DFT results

compound	space group	method	remark	V/N [Å³ per atom]	experimental value
Ta4FePt	P4/mcc, tetragonal	DFT-r2SCAN	-	16.5	-
Ca2ScAl2Se6	C2, monoclinic	DFT-PBEsol	-	23.1	-
Zr3TiVN5	Imm2, orthorhombic	DFT-r2SCAN	not the ground state	11.2	-
SrRuIrSi2	I-4m2, tetragonal	r2SCAN+SOC	-	18.1	-
Bi2WO6	C2/m, monoclinic	DFT-PBEsol	-	13.8	volume = 14.40 Å³/atom (diffraction)
Co3Si	Cmcm, orthorhombic	PET-OMat-S (machine-learned potential)	-	10.7	-
SrCaGe	P-62m, hexagonal	PET-MAD-S 1.6 (machine-learned potential)	-	30.5	SrCaGe (Pnma): volume = 30.77 Å³/atom (diffraction)
ZrMoSe4	Cm, monoclinic	r2SCAN+D3(BJ)	-	22.6	-
ScZrTiNbC4	Imma, orthorhombic	DFT-r2SCAN	-	11.7	-
Y6In2N	Fm-3m, cubic	PET-OMat-S (machine-learned potential)	-	25.6	-
Bi2As2Se4TeS	P2/m, monoclinic	rev-vdW-DF2	-	26.6	-
Hf2TiGe2	P4/mbm, tetragonal	DFT-PBEsol	-	17.5	-
Fe5Ag2Pt2Ni	Pmm2, orthorhombic	DFT-PBEsol	-	13.2	-
CsRbF4	Cmmm, orthorhombic	DFT-r2SCAN	-	20.0	-
BaSr2Mn2Si4O14	C2	DFT-r2SCAN	-	12.8	volume = 12.64 Å³/atom (diffraction)
In2AlAsSb2	P1, triclinic	DFT-PBEsol	-	30.5	-
ZrNiGa	P-62m, hexagonal	DFT-r2SCAN	-	15.5	-
BaYAgSe3	Cmcm, orthorhombic	PET-OMAD-S (machine-learned potential)	-	26.0	volume = 26.36 Å³/atom (diffraction)
La3Ni	Pnma, orthorhombic	DFT-PBEsol	-	28.3	-
Ba2CuAu3P8	C2	DFT-r2SCAN	-	22.7	-
cubic TiS2	Fd-3m	DFT (LDA)	-	17.8	TiS2 (C2/m): volume = 39.12 Å³/atom (diffraction)
LaGa3	C2/m, monoclinic	DFT-PBEsol	-	20.9	-
Ba2NbSnO6	Fm-3m	DFT-r2SCAN	-	14.9	-
HgCd4S2Se3	Cm, monoclinic	DFT-PBEsol	-	27.0	-